DFT results

orthorhombic niobium oxide (NbO$_2$) (space group Cmcm)
functional: DFT-PBEsol
volume: 13.3 Å³ per atom
experiment: NbO2 (I41/a): volume = 11.59 Å³/atom (diffraction)

tetragonal intermetallic Zr$_4$CoPd (space group P4/mcc)
functional: DFT-r2SCAN
volume: 19.2 Å³ per atom

tetragonal Zn$_4$Se$_2$STe (space group I-42m)
functional: DFT-HSE06
volume: 23.6 Å³ per atom

orthorhombic intermetallic IrCo (space group Pnma)
functional: DFT-PBEsol
volume: 12.2 Å³ per atom

triclinic intermetallic Co$_4$CuAg$_5$Al$_4$ (space group P-1)
functional: EAM (force field)
volume: 15.0 Å³ per atom

cubic perovskite SrMnO$_3$
functional: DFT-PBEsol
volume: 10.8 Å³ per atom
experiment: SrMnO3 (P63/mmc): volume = 11.64 Å³/atom (diffraction)

YAlO$_3$ perovskite
functional: DFT-r2SCAN
volume: 10.2 Å³ per atom
experiment: YAlO3 (P63/mmc): volume = 12.34 Å³/atom (diffraction)

monoclinic calcium lanthanum aluminum silicide (CaLaAl$_2$Si$_2$) (space group C2/m)
functional: HISS
volume: 22.6 Å³ per atom

tetragonal intermetallic Y$_{10}$CdAg (space group I4/mmm)
functional: DFT-r2SCAN
volume: 30.7 Å³ per atom

tetragonal intermetallic Rh$_2$PdZn$_3$ (space group P4/mmm)
functional: MACE-MPA-0 (machine-learned potential)
volume: 14.0 Å³ per atom

monoclinic indium gallium zinc oxide (InGaZnO$_4$) (space group Cm)
functional: DFT-PBEsol
volume: 11.7 Å³ per atom

orthorhombic BiSeCl (space group Pnma)
functional: PET-OMat-S+D3(BJ) (machine-learned potential)
volume: 27.5 Å³ per atom

monoclinic ordered Ge$_{0.125}$Si$_{0.875}$ (space group C2/m)
functional: AM05
volume: 22.1 Å³ per atom

monoclinic Ca$_4$Cu$_2$S$_3$O$_3$ (space group C2)
functional: DFT-r2SCAN
volume: 17.0 Å³ per atom

Mg3Y3Au2Ag (space group P-62m)
functional: MACE-MPA-0 (machine-learned potential)
volume: 23.4 Å³ per atom

trigonal HgGeS (space group P3m1)
functional: DFT-r2SCAN
volume: 26.4 Å³ per atom